Computed values

CPb3 (space group Pm) was studied in r2SCAN+rVV10, where its volume per atom equals 29 Å³/atom.

Mo2C (space group Pbcn) (-0.5% biaxial strain in the (001) plane) was studied in DFT (LDA), where its volume per atom equals 12 Å³/atom.

Ga2TaNbN4 (gallium tantalum niobium nitride) (space group P-6m2) (P-6m2 atomic arrangement with 20% mixed pairs) was studied in DFT-PBE, where its ρ_calc equals 9.283 g/cm^3, its average nearest-neighbor distance equals 2.170 angstrom, its length of lattice vector a equals 2.994 angstrom and its length of lattice vector c equals 21.63 angstrom.

PdNi5Ge2Si (space group Amm2) (P = 3 GPa) was studied in DFT-PBEsol, where its length of lattice vector a equals 3.254 angstrom, its unit-cell parameter b equals 10.70 angstrom, its length of lattice vector c equals 6.099 angstrom, its ρ_calc equals 8.963 g/cm^3, its average nearest-neighbor distance equals 2.297 angstrom and its average distance from the Ni site to its first coordination shell equals 2.476 angstrom.

Within DFT-HSE06, a 2D form of MgO (magnesium oxide) is found to have a calculated band gap of 4.3 eV.

MoWSe4 (molybdenum tungsten selenide) (space group P-6m2) (with the lattice vectors of MoWS4) was studied in HSE06@PBE, where its calculated band gap equals 1.0 eV. In experiments on Mo0.5W0.5Se2 (monolayer, P63/mmc), the optical gap is 1.63 eV (monolayer, 12 K, photoluminescence).

Co8Ge5Si3 (space group R3) (at 3 GPa) was studied in DFT-PBE, where its volume per atom equals 12 Å³/atom.

Within DFT-r2SCAN, NiTa2 (space group Fm-3m) is found to have a N(E) within ~0.2 eV of EF of 1.226 states/eV per atom and an average Fermi velocity of 3.189 10⁵ m/s.

Within GW (G0W0 from PBE), rock-salt CaO (space group Fm-3m) is found to have a calculated lowest direct bandgap of 6.193 eV. Measurements on CaO (Fm-3m) find a smallest direct gap of 6.88 eV (NaCl structure, 2 K, at X).

CoFePt2Ni4 intermetallic (space group Pmmm) was studied in SCAN, where its net magnetization equals 1.2 μ_B/atom.

Ga4TeSe3 (space group P3m1) (+2.4% axial strain along [11-20] at fixed cross-section) was studied in PBE+D3(BJ), where its direction-averaged hole mass mh (harmonic mean) equals 0.120 mₑ, its energy difference ΔE with respect to the unstrained lattice equals 3.531 meV atom⁻¹ and its uniaxial stress σ (positive in tension) equals 1.919 GPa.

Within DFT-PBEsol, Sc3InN4 (scandium indium nitride) (space group R-3m) (biaxially strained by -3% in the (0001) plane, cell otherwise fixed) is found to have an average nearest-neighbor distance of 2.201 angstrom, a minimum distance from In to its nearest neighbors of 2.261 angstrom and a longest In bond length in the first coordination shell of 2.261 angstrom.

Within DFT-PBEsol, Ta2Nb3C5 (tantalum niobium carbide) (space group C2/m) is found to have an E_f of -0.7 eV atom⁻¹.

MgSiAs2 (space group Pna2_1) (with the lattice vectors of MgSiP2) was studied in DFT (LDA), where its calculated band gap equals 1.6 eV. Experiment gives unstrained MgSiAs2 (I-42d) a band gap of 1.83 eV.

Within AM05, RuNbO4 (ruthenium niobium oxide) (space group Cmmm) (shear strain of +0.75% between the [001] and [010] directions) is found to have a net magnetization of 0.1 μ_B/atom.

Within DFT (LDA), a 2D form of CdSn3O4 (cadmium tin oxide) (uniaxial strain of +2% in the sheet plane, transverse to the shortest primitive vector, no Poisson relaxation) (remark: doubtful) is found to have a conduction-band effective mass of 2.17 mₑ.

Within DFT (LDA), MgCdZnO3 (magnesium cadmium zinc oxide) (space group P3m1) is found to have a calculated band gap of 1.0 eV.

Within DFT-PBE, Ga4AlAs5 (gallium aluminum arsenide) (space group I-4) is found to have a conduction-band effective mass of 0.03 mₑ.

Within optB88-vdW, Pt2SSeTe2 (space group P3m1) is found to have a volume per atom of 23 Å³/atom.

Within RPBE, Ga4P3As (space group Pmm2) is found to have a calculated band gap of 1.4 eV. In the lab, GaP0.75As0.25 (alloy, F-43m) shows a band gap of 2.12 eV (300 K, indirect, single-crystal epitaxial film, optical measurement).

Within MEAM (force field), 3C-AlN is found to have a Voigt–Reuss–Hill shear modulus of 66.92 GPa, a Young's modulus E in the Hill approximation of 183.6 GPa, an elastic modulus C11 of 288.8 GPa, an elastic modulus C12 of 213.3 GPa, an elastic modulus C44 of 98.17 GPa and a Poisson's ratio νH in the Hill approximation of 0.372. Measurements on AlN (P63mc) find a shear modulus of 131 GPa and a Poisson's ratio of 0.24 (ceramic, 298 K, hot-pressed). Measurements on AlN (hexagonal, P63mc) find a Young's modulus of 350 GPa (ceramic).

Ruddlesden-Popper TiSr2O4 (space group I4/mmm) (P = 4 GPa) was studied in DFT-PBE, where its calculated band gap equals 2.0 eV. Measurements on TiSr2O4 (Ruddlesden-Popper n=1 layered perovskite, tetragonal, I4/mmm) at ambient pressure find a band gap of 3.33 eV (powder, UV-Vis diffuse reflectance).

Within DFT-HSE06, a sheet of Sb2S3 (+0.5% biaxial strain in its plane) is found to have a calculated band gap of 1.1 eV.

Fe2Pt3Pd3 intermetallic (space group P4mm) was studied in DFT-PBE, where its volume per atom equals 15 Å³/atom.